Calculated properties

Q: What does PBEsol give for the (110) face of RbTlS (C2/m) (4.2-Å-thick slab)?
A: The electron affinity is 2.14 eV.

Task: estimate the PBEsol result for the (100) surface of MnTiO3 (Pnma) (10.6 Å film) (remark: not the ground state).
Answer: electron affinity 3.65 eV

Q: What does r²SCAN give for the (100) face of In2Ga3AsSb4 (Imm2) (8.7-Å-thick slab)?
A: The electron affinity is 3.90 eV.

Q: What does r²SCAN give for the (100) face of AgZnPS4 (I-4) (8.5-Å-thick slab)?
A: The electron affinity is 3.52 eV.

Task: estimate the mBEEF result for the (11-20) face of LaScO3 (P-6m2) (11.9-Å-thick slab).
Answer: electron affinity 4.02 eV

Task: estimate the optB88-vdW result for the (010) face of InGa2P2Sb (Imm2) (4.1-Å-thick slab).
Answer: electron affinity 3.86 eV

Q: What does TASK give for the (11-20) face of MgCdZnSe3 (P3m1) (4.2-Å-thick slab)?
A: The electron affinity is 2.36 eV.

Q: What does r²SCAN give for the (11-20) face of In2Ga2P3As (P3m1) (10.1-Å-thick slab)?
A: The electron affinity is 3.76 eV.

Q: What does HISS+SOC give for the (001) face of LaTiO3 (C2/m) (11.7-Å-thick slab)?
A: The electron affinity is 2.56 eV.

Q: What does PBEsol give for the (010) face of K2Ti2O5 (C2/m) (5.7-Å-thick slab)?
A: The electron affinity is 1.77 eV.

Task: estimate the mBEEF result for the (100) face of CsRbBi2S4 (C2) (19.6-Å-thick slab).
Answer: electron affinity 3.02 eV

Task: estimate the WC result for the (11-20) surface of MgZn2P2 (P-3m1) (3.9 Å film).
Answer: electron affinity 3.65 eV

Q: What does vdW-DF2 give for the (11-20) face of Ga3BN3P (P3m1) (4.8-Å-thick slab)?
A: The electron affinity is 4.83 eV.

Q: What does r²SCAN give for the (010) surface of Ga4NP2As (Cm) (5.6 Å film)?
A: The electron affinity is 4.62 eV.

Q: What does mBEEF give for the (11-20) face of Ga2Al2NP3 (R3m) (7.3-Å-thick slab)?
A: The electron affinity is 3.88 eV.

Task: estimate the r²SCAN result for the (100) face of Ca2PtO4 (Pbam) (8.6-Å-thick slab).
Answer: electron affinity 3.69 eV

Q: What does HSE06 give for the (100) face of Ga2O3 (Pbcn) (3.7-Å-thick slab)?
A: The electron affinity is 4.05 eV.
In experiments on Ga2O3 (C2/m), the electron affinity is 4 eV (single crystal, (100) face, photoemission spectroscopy).

Q: What does HSE06 give for the (11-20) surface of KBiSe2 (R3m) (4.2 Å film)?
A: The electron affinity is 2.16 eV.

Q: What does HSE06 give for a (010) slab of OsTe2 (~13 Å thick, outermost Te replaced by Se)?
A: The electron affinity is 4.51 eV.

Task: estimate the r²SCAN result for a sheet of Sn3ZnO4 (Amm2) (3 layers) (remark: doubtful).
Answer: electron affinity 2.66 eV

Task: estimate the r²SCAN result for the (010) face of SrS3 (Aea2) (16.1-Å-thick slab).
Answer: electron affinity 3.64 eV

Q: What does HSE06 give for the (11-20) surface of LiBaAlF6 (P312) (5.1 Å film)?
A: The electron affinity is 1.34 eV.

Q: What does r2SCAN+D3(BJ)-ATM give for the (010) face of ScIn3S6 (P2_1/m) (3.8-Å-thick slab)?
A: The electron affinity is 4.68 eV.

Q: What does vdW-DF2 give for the (110) face of CsClF (I4/mmm) (9.0-Å-thick slab)?
A: The electron affinity is 2.86 eV.